Formula  Symmetry  Case  Method  V/N [Å³ per atom]  expt.
trigonal AlYMgGe2  P3m1  -  HSE06  21.8  -
orthorhombic Al2Rh2Y  Fmmm  -  HSE06  17.7  -
tetragonal platinum(II) sulfide  -  biaxially strained by -1.5% in the (100) plane  PET-MAD-S 1.6 (machine-learned potential)  18.3  unstrained PtS (P42/mmc): volume 18.36 Å³/atom (diffraction)
tetragonal CdPt2Fe  P4/mmm  -  HSE06  15.7  -
hexagonal CuBa2LiP2  P-6m2  -  r2SCAN  24.3  -
MnRu2Sn  P4/mmm  -  MACE-MPA-0 (machine-learned potential)  15.3  -
LiAg2SO4F  P-42m  -  PBEsol  12.6  -
tetragonal PdTiZr  P4/nmm  biaxially strained by -1.6% in the (001) plane  HSE06  17.9  -
monoclinic Na3Fr2Cl5  C2/m  -  r2SCAN  31.2  -
monoclinic AlCdCuTe3  Cm  -  PET-MAD-S 1.6 (machine-learned potential)  29.8  -
MgLiVO4  Cmcm  at 10 GPa  r2SCAN  9.9  MgLiVO4 (Cmcm) at ambient pressure: volume 10.80 Å³/atom (293 K, diffraction)
Nb2Co  I4/mcm  -  BLYP  16.2  -